DFT results

Calculations on gamma-zirconium monohydride [P4$_2$/mmc, tetragonal] (+0.75% shear strain between [001] and [100]) with GGA-PBEsol yield a D(E) averaged from about 0.2 eV below to about 0.2 eV above E$_F$ of 0.547 states/eV per atom, a Fermi-surface average of v$_F$ of 3.161 10⁵ m/s, an intraband plasma frequency ω$_p$ (isotropic average) of 4.082 eV, a ρ × λ (directional average) of 12.54 10⁻¹⁶ Ω m², a total energy per atom referenced to zero strain of 0.089 meV/atom and a stress in shear of 0.319 GPa.
Calculations on calcium magnesium antimonide (CaMg$_2$Sb$_2$) [P-3m1, trigonal] with PET-OMAD-S+D3(BJ) (machine-learned potential) yield a lattice thermal conductivity (κ$_{xx}$ + κ$_{yy}$ + κ$_{zz}$)/3 at room temperature of 6.250 W m⁻¹ K⁻¹, an in-plane (⊥ c) lattice thermal conductivity at room temperature of 6.129 W m⁻¹ K⁻¹, a c-axis κ$_{lat}$ at room temperature of 6.493 W m⁻¹ K⁻¹ and an average lattice thermal conductivity of the isotopically pure crystal at room temperature of 6.326 W m⁻¹ K⁻¹. Experiment gives it a thermal conductivity of 4.55 W/(m K) (polycrystal, 295 K, laser flash).
With GGA-PBEsol, we obtain for hafnium niobium nitride (HfNbN$_2$) [P-6m2, hexagonal] (on the lattice of HfWN2) (remark: doubtful) a ρ$_{ab}$ (phonon-limited, 300 K) of 20.55 micro-ohm cm and an electronic mean free path ℓ at room temperature of 5.655 nm.
With GGA-PBEsol, we obtain for SrCa2NBi [P4/mmm] a cell volume per atom of 24.5 A^3/atom.
With GGA-PBEsol, we obtain for yttrium indium nitride (YInN$_2$) [P3m1, trigonal] (remark: doubtful) a static dielectric constant ε$_0$ of 14.1.
Calculations on face-centered cubic titanium with GGA-PBEsol yield a D(E) averaged from about 0.2 eV below to about 0.2 eV above E$_F$ of 1.635 states/eV per atom, a Fermi-surface average of v$_F$ of 3.605 10⁵ m/s, an intraband plasma frequency ω$_p$ (isotropic average) of 6.023 eV and a ρ × λ (directional average) of 5.262 10⁻¹⁶ Ω m². Experimentally, Ti (P63/mmc) has a plasma energy of 2.52 eV (Drude fit by eye to infrared optical constants).
Calculations on TiAl3-type NbGa$_3$ (on the lattice of NbAl3) with r²SCAN yield a D(E) averaged from about 0.2 eV below to about 0.2 eV above E$_F$ of 0.136 states/eV per atom, an intraband plasma frequency ω$_p$ (isotropic average) of 2.136 eV, a basal-plane Drude plasma energy ħω_p of 2.125 eV, a bare c-axis plasma frequency ω$_p$,c of 2.157 eV, a ρ × λ (directional average) of 51.10 10⁻¹⁶ Ω m² and a resistivity–mean free path product in the basal plane of 56.45 10⁻¹⁶ Ω m².
With LDA, we obtain for L12 hafnium trialuminide a cell volume per atom of 16.3 A^3/atom.
Calculations on zinc blende aluminum phosphide [F-43m, cubic] with GGA-PBE yield a calculated lowest direct band-gap energy E$_{dir}$ of 3.265 eV. As measured, it has a smallest direct gap of 3.6 eV (298 K, at zone centre).
Calculations on mercuric fluoride [Fm-3m, cubic] with PBE+SOC yield a hole effective mass m$_h$* harmonically averaged over directions of 2.227 m_e.
With HSE06@PBE, we obtain for CaGeN2 [R-3m] a calculated band gap of 1.82 eV.
With GFN1-xTB (tight binding), we obtain for gallium arsenide (+3% biaxial strain in the (111) plane, other dimensions held) a total energy per atom referenced to zero strain of 16.95 meV/atom and a mean in-plane normal stress in the tension-positive convention of 3.491 GPa.
With GGA-PBEsol, we obtain for sodium chloride a calculated band gap of 4.99 eV. Measurements on it find a band gap of 8.97 eV.
With revPBE, we obtain for B11 TiAg [P4/nmm, tetragonal] (-1.5% biaxial strain in the (001) plane) a D(E) averaged from about 0.2 eV below to about 0.2 eV above E$_F$ of 0.535 states/eV per atom and a mean in-plane normal stress in the tension-positive convention of -1.803 GPa.
With GGA-PBEsol, we obtain for CdZn$_2$SSe$_2$ [I-4m2, tetragonal] a density ρ of 5.199 g cm⁻³, an average nearest-neighbor distance of 2.428 Å, a unit-cell parameter a of 4.004 Å, a length of lattice vector c of 17.26 Å and a mean bond length between the Cd site and its 4 nearest neighbours of 2.609 Å.
With GGA-PBEsol, we obtain for intermetallic TaRhAl$_2$ [P4/mmm, tetragonal] (on the lattice of TaRhCo2) a lowest zone-center optical phonon frequency (negative if imaginary) of 191.5 1/cm, a ρ$_{ab}$ (phonon-limited, 300 K) of 7.374 micro-ohm cm, a phonon contribution to the c-axis resistivity at room temperature of 15.51 micro-ohm cm, a λ$_e$-ph of 0.288 and an electronic mean free path ℓ at room temperature of 12.04 nm.
Calculations on NbIr [Pmma] with GGA-PBEsol yield a lowest zone-center optical phonon frequency (negative if imaginary) of 70.69 1/cm.
With GGA-PBE, we obtain for AlB2-type vanadium diboride (+1.5% uniaxial strain along [11-20], other dimensions held) a D(E) averaged from about 0.2 eV below to about 0.2 eV above E$_F$ of 0.399 states/eV per atom and a Fermi-surface average of v$_F$ of 4.950 10⁵ m/s.
With GGA-PBE, we obtain for zinc silicon nitride [R-3m, rhombohedral] (-0.8% biaxial strain in the (0001) plane) a calculated band gap of 2.25 eV.
With r²SCAN, we obtain for CsCl-type MgY an intrinsic resistivity at 300 K of 31.5 micro-ohm cm.
Calculations on TaRuNiAl [P4mm] with GGA-PBEsol yield an enthalpy of formation of -0.45 eV per atom.
Calculations on NaBi [P4/mmm] with r²SCAN yield a cell volume per atom of 28.2 A^3/atom.
Calculations on rubidium tin arsenide (RbSnAs) [P6$_3$mc, hexagonal] with PBE0@PBE (remark: doubtful: the step to a band edge, which was taken from another method's bands, may not hold here) yield a calculated lowest direct band-gap energy E$_{dir}$ of 1.103 eV.
Calculations on YAg2 [I4/mmm] with GGA-PBEsol yield an elastic constant C$_{13}$ of 68.79 GPa, an elastic constant C$_{33}$ of 150.7 GPa, an elastic constant C$_{44}$ of 36.84 GPa and a Poisson's ratio (Hill) of 0.332.
Calculations on InCuS2 [P3m1] with GGA-PBEsol yield a calculated band gap of 0.19 eV. Experimentally, InCuS2 (chalcopyrite) has a band gap of 1.5 eV (direct, rounded value).
Calculations on rock salt zirconium nitride [Fm-3m, cubic] (-1.5% biaxial strain in the (001) plane) with r²SCAN yield an intrinsic resistivity at 300 K of 13.2 micro-ohm cm. When unstrained ZrN (fcc, Fm-3m) is measured, the resistivity is 21 μΩ cm.
With r²SCAN, we obtain for boron subphosphide [R-3m, rhombohedral] a calculated band gap of 2.68 eV. Experimentally, B6P (R-3m) has a band gap of 3.3 eV (boron carbide type, 300 K, indirect, E perpendicular to c, optical absorption).
With GGA-PBEsol, we obtain for calcium cadmium arsenide (CaCd$_2$As$_2$) [P-3m1, trigonal] a lowest zone-center optical phonon frequency (negative if imaginary) of 63.82 1/cm, a lattice thermal conductivity (κ$_{xx}$ + κ$_{yy}$ + κ$_{zz}$)/3 at room temperature of 2.469 W m⁻¹ K⁻¹, an in-plane (⊥ c) lattice thermal conductivity at room temperature of 2.678 W m⁻¹ K⁻¹ and an average lattice thermal conductivity of the isotopically pure crystal at room temperature of 2.483 W m⁻¹ K⁻¹.
With r²SCAN, we obtain for KO3Br [R3m] (+3.6% biaxial strain in the (0001) plane) a total energy per atom referenced to zero strain of 5.185 meV/atom and a mean in-plane normal stress in the tension-positive convention of 1.410 GPa.
Calculations on cubic antiperovskite potassium auride oxide with GGA-PBE yield a cell volume per atom of 30.3 A^3/atom. In experiments on K3AuO (Pm-3m), the volume is 28.78 Å³/atom (diffraction).
Calculations on vanadium tantalum niobium carbide (VTaNbC$_3$) [I4mm, tetragonal] with GGA-PBEsol yield a D(E) averaged from about 0.2 eV below to about 0.2 eV above E$_F$ of 0.413 states/eV per atom, a shear modulus (VRH average) of 216.7 GPa, an aggregate Young's modulus Y (VRH) of 530.0 GPa, an elastic constant C$_{11}$ of 623.2 GPa, an elastic constant C$_{12}$ of 238.3 GPa and an elastic constant C$_{13}$ of 125.7 GPa.
Calculations on WVGeSi$_3$ [P4mm, tetragonal] with GGA-PBEsol yield a density ρ of 8.124 g cm⁻³, an average nearest-neighbor distance of 2.568 Å, a unit-cell parameter a of 3.185 Å, a length of lattice vector c of 7.893 Å and a mean bond length between the V site and its 10 nearest neighbours of 2.594 Å.